crystal & symmetry & functional & result & experiment \\
\hline
caesium hexafluoroantimonate (CsSbF$_{6}$) & P6$_{3}$22 & r²SCAN & V/N 24.7 Å³ per atom & CsSbF6 (R-3): volume 18.62 Å³/atom (diffraction) \\
F1 Fe1 Mn2 O3 & Ima2 & r2SCAN+U+rVV10 & formation energy from the elements -2.06 eV per atom & - \\
Hf1 Mo1 Sn4 & P4/nbm & r²SCAN & bulk elastic modulus 101 GPa & - \\
cubic LiRhO$_{2}$ & - & GGA-PBE & net magnetization 0.00 μ_B/atom & - \\